Sc3Pd2Zn (P4/mmm) / PBEsol+DMFT / largest persistent d-electron local moment in the paramagnet 0.019 Bohr magnetons / largest instantaneous d-shell magnetic moment 0.738 Bohr magnetons / m*/m_band 1.004
rhombohedral LaIn4AgS8 (R3m, rhombohedral) / DFT-PBEsol / volume 23.8 Å³ per atom
trigonal Pd2CuAl3 (P-3m1, trigonal) / vdW-DF / electronic density of states near the Fermi level (within about 0.2 eV) 0.233 states/eV per atom
tetragonal NbCu3 (I4/mmm, tetragonal) / DFT-HSE06 / electronic density of states near the Fermi level (within about 0.2 eV) 0.240 states/eV per atom / average band velocity magnitude at EF 5.788 10⁵ m/s
tetragonal PtRh4Au4 (I4/mmm, tetragonal) / DFT-PBEsol / elastic stiffness constant C33 283.8 GPa / elastic stiffness constant C44 83.15 GPa / highest zone-center phonon frequency of the computed cell 190.9 cm⁻¹ / maximum local spin moment 0.526 Bohr magnetons / ΔH_mix relative to Pt5Au4 (I4/mmm) and Rh5Au4 (I4/mmm) 2.332 meV/atom / Poisson's ratio νH in the Hill approximation 0.364
monoclinic CuGe2As3 (Cc, monoclinic) / r²SCAN+rVV10 (remark: doubtful: it includes the strain energy of another functional's geometry) / formation energy from the elements -0.06 eV per atom
tetragonal Pd2AuCu (P4/mmm, tetragonal) / DFT-PBEsol / room-temperature resistivity 3.0 μΩ·cm
rhombohedral ordered Cd0.5Zn0.5Se (R3m, rhombohedral), (0001) in-plane biaxial strain of +1% / DFT-r2SCAN / volume 26.0 Å³ per atom
InNbO4 (P21212) / revTPSS (remark: doubtful: it includes the strain energy of another functional's geometry) / formation energy from the elements -2.14 eV per atom
BeZn3S2Se2 (Pm) / HISS / shear sound speed (polycrystalline) 2.917 km s⁻¹ / Debye temperature ΘD from the average sound velocity 358.6 K
tetragonal Al4NP2As (P-4m2, tetragonal) / PET-OMat-S (machine-learned potential) (remark: without LO-TO splitting) / maximum zone-center phonon frequency (no LO-TO splitting) 498 cm⁻¹
CaAlPO (P63mc) / SOGGA11 / harmonic mean of the directional hole effective masses 0.398 m_e
cubic Ni3PdIn4 (Im-3m, cubic) / HSE12 / calculated Eg 0.00 eV
orthorhombic ScGaAlN3 (Imm2, orthorhombic), (001)-plane biaxial strain: -3%, cell clamped out of plane / DFT-r2SCAN / strain-induced change in total energy 35.22 meV/atom / avg. in-plane stress (+ = tension) -20.21 GPa
tetragonal SnGeSeTe (P4mm, tetragonal), under 1.5 GPa / MACE-MPA-0 (machine-learned potential) / volume 27.5 Å³ per atom
cubic perovskite caesium calcium bromide / GW (G0W0 from LDA) / calculated minimum direct band gap 6.720 eV
rhombohedral Sc4S (R-3m, rhombohedral) / DFT-PBEsol / calculated Eg 0.00 eV
PbGa2Te4 (Cccm) / DFT (LDA) / formation energy from the elements -0.28 eV per atom
tetragonal ScIrPtSn (I-4m2, tetragonal) / DFT (LDA) / electronic density of states near the Fermi level (within about 0.2 eV) 0.259 states/eV per atom / average band velocity magnitude at EF 3.155 10⁵ m/s
rhombohedral Zr2SnN (R-3m, rhombohedral) / DFT-PBEsol / electronic density of states near the Fermi level (within about 0.2 eV) 0.470 states/eV per atom / average band velocity magnitude at EF 5.868 10⁵ m/s
monoclinic LaAuSe2 (C2/m, monoclinic), (001) in-plane biaxial strain of -1% / DFT-PBEsol / lowest zone-center optical phonon frequency (negative if imaginary) 24.94 cm⁻¹
monoclinic SrGa4O7 (C2/c, monoclinic) / CHGNet 0.3.0 (machine-learned potential) / volume 14.8 Å³ per atom [expt.: volume = 14.11 Å³/atom (diffraction)]
orthorhombic SrMgAgAl2 (Imm2, orthorhombic) / DFT-HSE06 (remark: doubtful: it includes the strain energy of another functional's geometry) / formation energy from the elements -0.23 eV per atom
BN (F-43m), +3.6% uniaxial strain along [001], other dimensions held / DFT-r2SCAN (remark: without LO-TO splitting) / maximum zone-center phonon frequency (no LO-TO splitting) 1005 cm⁻¹ [expt.: unstrained BN (zinc blende (cubic), F-43m): highest zone-centre phonon = 1056 cm⁻¹ (Raman scattering)]